First-principles data

We ran r2SCAN+rVV10 on Na8UO6 [R-3] (remark: without LO-TO splitting) and found that its highest zone-center phonon is 602 cm⁻¹.
When Ta5Ge3 [I4/mcm] is calculated with r2SCAN (remark: without LO-TO splitting), the highest zone-center phonon is 301 cm⁻¹.
When LaPtGe2 [Cmcm] is calculated with r2SCAN (remark: without LO-TO splitting), the highest zone-center phonon is 231 cm⁻¹.
We ran r2SCAN+U on modified pyrochlore RbFe2F6 (remark: without LO-TO splitting) and found that its highest zone-center phonon is 572 cm⁻¹.
We ran r2SCAN on chalcopyrite ZnGeN2 (remark: without LO-TO splitting) and found that its highest zone-center phonon is 766 cm⁻¹. When ZnGeN2 (Pna21) is measured, the highest zone-centre phonon is 785.9 cm⁻¹ (single crystal, polarized micro-Raman).
When HgZnSe2 [P-4m2] is calculated with r2SCAN+rVV10 (remark: without LO-TO splitting), the highest zone-center phonon is 206 cm⁻¹.
When SmF3 [Pnma] is calculated with r2SCAN (remark: without LO-TO splitting), the highest zone-center phonon is 496 cm⁻¹.
When In2(HPO3)3 [P63/m] is calculated with r2SCAN (remark: without LO-TO splitting), the highest zone-center phonon is 2514 cm⁻¹.
We ran r2SCAN on CdGa4P4S [R3m] (remark: without LO-TO splitting) and found that its highest zone-center phonon is 384 cm⁻¹.
When Cu2In2TeS3 [C2] is calculated with r2SCAN (remark: without LO-TO splitting), the highest zone-center phonon is 302 cm⁻¹.
When Sr6YGa(BO3)6 [R-3] is calculated with r2SCAN (remark: without LO-TO splitting), the highest zone-center phonon is 1321 cm⁻¹.
We ran r2SCAN on MnCu4Sn [F-43m] (remark: without LO-TO splitting) and found that its highest zone-center phonon is 331 cm⁻¹.
When Rb2MnF4 [I4/mmm] is calculated with r2SCAN+U (remark: without LO-TO splitting), the highest zone-center phonon is 391 cm⁻¹.
We ran r2SCAN+rVV10 on CsNdS2 [R-3m] (remark: without LO-TO splitting) and found that its highest zone-center phonon is 264 cm⁻¹.
We ran r2SCAN+U on BaFe(BO3)2 [P-1] (remark: without LO-TO splitting) and found that its highest zone-center phonon is 1264 cm⁻¹.
We ran r2SCAN on PtSbS [P213] (remark: without LO-TO splitting) and found that its highest zone-center phonon is 278 cm⁻¹.
When HfCoAs [Pnma] is calculated with r2SCAN (remark: without LO-TO splitting), the highest zone-center phonon is 286 cm⁻¹.
We ran r2SCAN on KAsO3 [P212121] (remark: without LO-TO splitting) and found that its highest zone-center phonon is 954 cm⁻¹.
When Sr3ZnTa2O9 [P-3m1] is calculated with r2SCAN (remark: has imaginary modes; without LO-TO splitting), the highest zone-center phonon is 875 cm⁻¹.
We ran r2SCAN+rVV10 on ordered Mg0.2Hg0.8S [I-4m2] (remark: without LO-TO splitting) and found that its highest zone-center phonon is 353 cm⁻¹.
When FeGe(BO3)2 [P-1] is calculated with r2SCAN+U (remark: without LO-TO splitting), the highest zone-center phonon is 1252 cm⁻¹.
When Tl2Sr3I8 [C2/m] is calculated with r2SCAN+rVV10 (remark: without LO-TO splitting), the highest zone-center phonon is 140 cm⁻¹.
When K5AuO2Te [P4/mmm] is calculated with r2SCAN+rVV10 (remark: without LO-TO splitting), the highest zone-center phonon is 602 cm⁻¹.
When EuGa2As2O7 [R32] is calculated with r2SCAN (remark: without LO-TO splitting), the highest zone-center phonon is 954 cm⁻¹.